r2SCAN predicts that As incorporated on the Te sublattice (4-fold site) in K$_2$Te$_5$ [No. 12] (1 in 20) has an a of 11.36 angstrom, a b-axis length of 8.905 angstrom, a c-axis lattice parameter of 5.829 angstrom, a mean dopant-site bond length (CN = 4) of 2.875 angstrom and a relative change in volume per atom of -1.844 %.

PBEsol predicts that N substituting for O (5-fold site) in La2FeAlO6 [C2/m] (16.7% N) has an a of 9.275 angstrom, a b-axis length of 5.427 angstrom, a c-axis lattice parameter of 5.484 angstrom, a mean dopant-site bond length (CN = 2) of 1.882 angstrom and a relative change in volume per atom of -1.716 %.

r2SCAN gives Ca incorporated on the La sublattice in Cu$_2$LaZn$_4$ [No. 139] (1 in 4) an a of 6.612 angstrom, a c-axis lattice parameter of 5.095 angstrom, a mean dopant-site bond length (CN = 12) of 2.987 angstrom and a relative change in volume per atom of -1.398 %.

r2SCAN predicts that Ti incorporated on the Zr sublattice in Cu$_4$Mg$_3$Zr [No. 166] (1 in 4) has an a of 4.435 angstrom, a c-axis lattice parameter of 21.88 angstrom, a mean dopant-site bond length (CN = 8) of 2.618 angstrom and a relative change in volume per atom of -1.408 %.

As measured, B2FeRh5Sc2 (P4/mbm) has a = 9.268, c = 3.057 Å (diffraction). PBEsol predicts that B$_2$FeRh$_5$Sc$_2$ [No. 127] has an a of 9.174 angstrom and a c-axis lattice parameter of 3.049 angstrom.

HSE06 predicts that AlGaTe$_3$ [No. 9] has an a of 7.290 angstrom, a b-axis length of 12.83 angstrom, a c-axis lattice parameter of 7.248 angstrom, a crystal density of 4.950 g cm⁻³, a mean nearest-neighbour (NN) spacing of 2.600 angstrom and a conventional unit cell angle β of 108.4 °.

r2SCAN predicts that Al$_6$GaN$_8$Sc [No. 6] has an a of 5.041 angstrom, a b-axis length of 3.161 angstrom and a c-axis lattice parameter of 11.02 angstrom.

r2SCAN gives Mg$_6$Pd$_5$Sn [No. 71] an a of 4.465 angstrom, a b-axis length of 6.701 angstrom, a c-axis lattice parameter of 13.41 angstrom, a crystal density of 6.596 g cm⁻³, a mean nearest-neighbour (NN) spacing of 2.735 angstrom and a shortest interatomic distance of 2.684 angstrom.

r2SCAN predicts that CrNi3S4 [P-43m] has an a of 5.172 angstrom, a crystal density of 4.276 g cm⁻³, a mean nearest-neighbour (NN) spacing of 2.179 angstrom and an average distance from Ni to its 4 nearest neighbors of 2.214 angstrom.

r2SCAN gives Si substituting for Mo in wolframite-type NiMoO4 [P2/c] (1 in 4) (remark: not the ground state) an a of 4.457 angstrom, a b-axis length of 5.496 angstrom, a c-axis lattice parameter of 4.825 angstrom, a mean dopant-site bond length (CN = 6) of 1.834 angstrom and a relative change in volume per atom of -6.085 %.

r2SCAN gives Al$_3$NiPt$_2$ [No. 160] an a of 4.046 angstrom and a c-axis lattice parameter of 20.89 angstrom.

PBEsol gives Sc incorporated on the Sn sublattice (site 2 of 2) in Ge$_2$SiSn [No. 160] (1 in 8) an a of 4.060 angstrom, a c-axis lattice parameter of 41.52 angstrom, a mean dopant-site bond length (CN = 4) of 2.632 angstrom and a relative change in volume per atom of -0.586 %.

r²SCAN+D3(BJ) gives Cd incorporated on the In sublattice in GaInSe$_2$ [No. 51] (1 in 8) an a of 16.35 angstrom, a b-axis length of 3.903 angstrom, a c-axis lattice parameter of 6.809 angstrom, a mean dopant-site bond length (CN = 4) of 2.633 angstrom and a relative change in volume per atom of -0.939 %.

r2SCAN predicts that BaCu$_2$GaS$_4$ [No. 121] has an a of 6.406 angstrom, a c-axis lattice parameter of 8.226 angstrom, a crystal density of 4.550 g cm⁻³, a mean nearest-neighbour (NN) spacing of 2.410 angstrom and a shortest interatomic distance of 2.282 angstrom.

PBEsol gives GeSn [No. 4] an a of 6.287 angstrom, a b-axis length of 6.344 angstrom and a c-axis lattice parameter of 7.544 angstrom.

PBEsol predicts that CoNiRu$_2$ [No. 187] has an a of 2.613 angstrom, a c-axis lattice parameter of 8.091 angstrom, a crystal density of 11.10 g cm⁻³, a mean nearest-neighbour (NN) spacing of 2.511 angstrom and a shortest interatomic distance of 2.499 angstrom.

r2SCAN gives Cd$_5$HgTe$_6$ [No. 1] an a of 6.561 angstrom, a b-axis length of 8.034 angstrom and a c-axis lattice parameter of 9.275 angstrom.

PBEsol predicts that Ga$_8$IIn$_8$Te$_{15}$ [No. 44] has an a of 11.81 angstrom, a b-axis length of 13.33 angstrom and a c-axis lattice parameter of 11.80 angstrom.

r²SCAN+D3(BJ) gives Hf substituting for Zr in ZrI2Cl [Ama2] (1 in 8) an a of 6.331 angstrom, a b-axis length of 7.297 angstrom, a c-axis lattice parameter of 12.40 angstrom, a mean dopant-site bond length (CN = 8) of 2.861 angstrom and a relative change in volume per atom of -0.133 %.

r2SCAN gives Br incorporated on the Te sublattice (next to 4 Cd) in Cd$_5$MgS$_4$Te$_2$ [No. 156] (1 in 8) an a of 4.308 angstrom, a c-axis lattice parameter of 21.07 angstrom, a mean dopant-site bond length (CN = 4) of 2.920 angstrom and a relative change in volume per atom of 0.349 %.

r2SCAN gives Au$_6$Mg [No. 123] an a of 4.011 angstrom and a c-axis lattice parameter of 8.165 angstrom.

r2SCAN gives Mn incorporated on the vanadium sublattice in Ru$_3$V$_2$ [No. 139] (1 in 10) an a of 2.980 angstrom, a c-axis lattice parameter of 15.27 angstrom, a mean dopant-site bond length (CN = 8) of 2.601 angstrom and a relative change in volume per atom of -0.135 %.

r2SCAN predicts that B incorporated on the Hg sublattice in zinc-blende HgSe [No. 216] (6.25% B) has an a of 6.114 angstrom, a mean dopant-site bond length (CN = 4) of 2.114 angstrom and a relative change in volume per atom of -3.318 %.

r2SCAN predicts that B incorporated on the Ge sublattice (4-fold site) in Ge$_4$NiPt$_3$Ti$_4$ [No. 115] (12.5% B) has an a of 4.106 angstrom, a c-axis lattice parameter of 11.78 angstrom, a mean dopant-site bond length (CN = 4) of 2.462 angstrom and a relative change in volume per atom of -1.942 %.

PBEsol predicts that Br$_2$ClRb [No. 2] has an a of 6.143 angstrom, a b-axis length of 7.334 angstrom and a c-axis lattice parameter of 8.681 angstrom.

r2SCAN gives Sr incorporated on the Ca sublattice in CaCuGe$_2$Pt [No. 119] (1 in 5) an a of 4.239 angstrom, a c-axis lattice parameter of 10.21 angstrom, a mean dopant-site bond length (CN = 16) of 3.301 angstrom and a relative change in volume per atom of 1.255 %.

HSE06 predicts that Cl substituting for S in Cs2CdS2 [Ibam] (1 in 12) has an a of 7.792 angstrom, a b-axis length of 13.94 angstrom, a c-axis lattice parameter of 6.673 angstrom and a relative change in volume per atom of 2.092 %.

HSE06 gives Ge incorporated on the Mg sublattice in Mg$_2$O$_4$Si [No. 227] (1 in 8) an a of 5.770 angstrom, a c-axis lattice parameter of 8.150 angstrom, a mean dopant-site bond length (CN = 6) of 2.212 angstrom and a relative change in volume per atom of 3.695 %.

r2SCAN gives Al$_2$CaGa$_2$ [No. 129] an a of 4.307 angstrom, a c-axis lattice parameter of 10.80 angstrom, a crystal density of 3.871 g cm⁻³, a mean nearest-neighbour (NN) spacing of 2.689 angstrom and a shortest interatomic distance of 2.481 angstrom.

r2SCAN predicts that Mn incorporated on the Sc sublattice (site 2 of 2) in O$_6$ScY$_3$ [No. 148] (1 in 4) has an a of 9.388 angstrom, a c-axis lattice parameter of 10.97 angstrom, a mean dopant-site bond length (CN = 6) of 2.034 angstrom and a relative change in volume per atom of -1.406 %.

r2SCAN predicts that Si incorporated on the C sublattice (site 1 of 6) in C$_6$CrMo$_3$Ta$_2$ [No. 156] (1 in 24) has an a of 2.944 angstrom, a c-axis lattice parameter of 16.96 angstrom, a mean dopant-site bond length (CN = 6) of 2.366 angstrom and a relative change in volume per atom of 2.068 %.

r2SCAN predicts that Al$_4$InN$_2$P$_3$ [No. 160] has an a of 3.649 angstrom and a c-axis lattice parameter of 44.87 angstrom.